We ran DFT (r2SCAN) on rock salt ZnS and found that its average volume per atom is 16 A^3/atom. Experimentally, ZnS (10-layer polytype, P63mc) has a volume of 19.76 Å³/atom (diffraction).
When orthorhombic CrVO4 (face: (0 1 0)) is calculated with r²SCAN+U, the OER overpotential is 1.66 V, the ΔG_O* − ΔG_OH* is 0.91 eV and the free energy of adsorption ΔG_ads of OH is 0.54 eV.
When Cr2VBO6 (Pna21) is calculated with DFT (r2SCAN), the maximum magnetic moment on an individual atom is 2.31 μ_B, the volume magnetization μ0M is 0.00 T and the energy by which FM order is favored over the best competing order is -38 meV per magnetic atom.
When CaGd3Tb4N8 (Cmmm) is calculated with DFT (r2SCAN), the average volume per atom is 15 A^3/atom.
We ran hybrid DFT (HSE06) on Ag3VS4 (Pmn2_1) and found that its calculated band gap is 1.3 eV.
When Ta2Ir3Zn2 (I4/mmm) is calculated with DFT (r2SCAN), the magnetization M is 0.0 μB per atom.
When MoGeSi (P4/nmm) is calculated with DFT (r2SCAN), the ρ is 7.66 g/cm3, the ΔE vs. competing phases is 41 meV/atom, the cohesive energy of the solid is 5.00 eV per atom and the electronic DOS g(EF) is 0.08 per eV per atom.
We ran r²SCAN+rVV10 on ordered CdTe0.75Se0.25 (Pmm2) and found that its ρ is 5.74 g/cm3, its ΔE vs. competing phases is 8 meV/atom and its cohesive energy of the solid is 2.50 eV per atom.
When CdTa27WSi8N40 (P3m1) is calculated with DFT (r2SCAN), the enthalpy of formation is -1.2 eV per atom.
We ran r²SCAN+U on Lu3HfV4O12 (P2_1/m) and found that its ρ is 8.36 g/cm3 and its ΔE vs. competing phases is 29 meV/atom.
We ran r²SCAN+rVV10 on LaGdBi30O16Se32 (Pm) and found that its shear elastic modulus is 25 GPa and its elastic modulus (E) is 67 GPa.
When LaRhGeO5 (Pbam) is calculated with DFT (r2SCAN), the ρ is 6.71 g/cm3 and the cohesive energy of the solid is 5.63 eV per atom.
When Au3Ti6N4 (P-31m) is calculated with DFT (r2SCAN), the average volume per atom is 13 A^3/atom.
We ran DFT (r2SCAN) on Ba6Sr4V6O25 (P1) and found that its average volume per atom is 17 A^3/atom.
We ran r²SCAN+rVV10 on SiBAsO6 (P1) and found that its magnetization M is 0.0 μB per atom.
We ran hybrid DFT (HSE06) on Cu2SiSe3 (P2_1/c) and found that its calculated band gap is 1.9 eV.
When the (101) surface of SrMgCdP2 (P2_1/m) is calculated with DFT-PBEsol, the surface energy is 0.8 J m⁻².
We ran r²SCAN+U on UTaO5 (C2/c) and found that its shear elastic modulus is 92 GPa and its elastic modulus (E) is 240 GPa.
We ran DFT (r2SCAN) on Ca3Rh4Ge13 (Pm-3n) and found that its shear elastic modulus is 49 GPa and its elastic modulus (E) is 127 GPa.
When Ta2SbO6F3 (I222) is calculated with DFT-PBEsol, the average volume per atom is 15 A^3/atom.
We ran hybrid DFT (HSE06) on SrMgSbBr (R-3m) and found that its HSE06 hole complexity factor is 2.1, its smallest eigenvalue of the HSE06 hole effective mass tensor is 0.33 m₀, its min[E_VB1(k) − E_VB2(k)] for the top two valence bands near the VBM (HSE06) is 0.25 eV, its assured hole Fermi surface complexity factor (HSE06) is 2.1 and its assured hole density-of-states effective mass (HSE06) is 0.81 m₀.
When Tl2InCr2HfSe8 (C2/m) is calculated with DFT (r2SCAN), the ρ is 6.24 g/cm3, the ΔE vs. competing phases is 54 meV/atom, the cohesive energy of the solid is 3.70 eV per atom and the electronic DOS g(EF) is 0.44 per eV per atom.
When the (114) surface of Mn5Ga2Si (I4/mmm) is calculated with DFT (r2SCAN), the work function φ is 4.5 eV.
When the (201) surface of BiRuS (P2_13) is calculated with DFT (r2SCAN), the work function φ is 4.6 eV.
When Lu2SnS4 (P41212) is calculated with DFT (r2SCAN), the enthalpy of formation is -1.7 eV per atom.
We ran hybrid DFT (HSE06) on ZnAl3GeN5 (Cm) and found that its calculated direct band gap is 4.34 eV.
We ran r²SCAN+rVV10 on the (011) surface of K2PbSnI2Cl4 (P2_1/c) (remark: perhaps lowered by a distortion) and found that its surface energy is 0.2 J m⁻².
When the (101) surface of YIrAl (Pnma) is calculated with DFT (r2SCAN), the surface energy is 1.4 J m⁻².
When C15 CaPt2 is calculated with DFT (r2SCAN), the average volume per atom is 19 A^3/atom.
When B4As3S4 (P-3) is calculated with r²SCAN+rVV10, the calculated direct band gap is 1.63 eV.
When FeCoPd (P4mm) is calculated with DFT (r2SCAN), the maximum magnetic moment on an individual atom is 3.22 μ_B, the volume magnetization μ0M is 1.58 T, the magnitude of the spin polarization at the Fermi level is 50 % and the energy by which FM order is favored over the best competing order is 7 meV per magnetic atom.
When PdHf8Ge4Te8 (R3m) is calculated with DFT (r2SCAN), the ρ is 8.51 g/cm3, the ΔE vs. competing phases is 86 meV/atom, the cohesive energy of the solid is 5.03 eV per atom and the electronic DOS g(EF) is 0.28 per eV per atom.